DFT results

formula  symmetry  case  theory  remark  calculated bandgap [eV]  measured
P2Se3 (diphosphorus triselenide)  Pnma, no. 62  -  HSE06@PBE  -  0.88  -
SnSTe  P-3m1, no. 164  -  LAK  -  0.00  -
AlGa2N3  R3, no. 146  -  DFT-PBE  -  2.41  AlGa2N3 (alloy, P63mc): band gap = 4.09 eV (film, photoluminescence peak)
Y2CuS4  I4/mmm  -  DFT-PBE  -  0.00  -
zinc-blende boron monophosphide  F-43m, no. 216  -  HSE06@PBE  -  1.96  band gap = 2.1 eV
KInP2S7  C2  +3% biaxial strain in the (010) plane  HSE06@PBE  -  3.02  -
TiZrSe3Te  P2_1/m, no. 11  -  r2SCAN+rVV10  -  0.00  -
NbNi4Li3O8  C2/m, no. 12  collinear AFM, moments changing sign from one (110) plane to the next  DFT-PBE  doubtful  0.45  -
nickeline (nickel monoarsenide)  -  -3% (0001) biaxial strain, out-of-plane dimension fixed  DFT-PBE  -  0.00  unstrained NiAs (niccolite, P63/mmc): band gap = 0 eV (metallic, no gap)
GaK3O3  C2/m, no. 12  -  DFT-PBE  -  2.87  -
NbPb2LaO6  Amm2, no. 38  -  DFT (LDA)  -  2.37  -
GaInSSe  P-6m2, no. 187  uniaxial strain ∥ [0001]: -3%  r2SCAN+D3(BJ)  -  0.81  -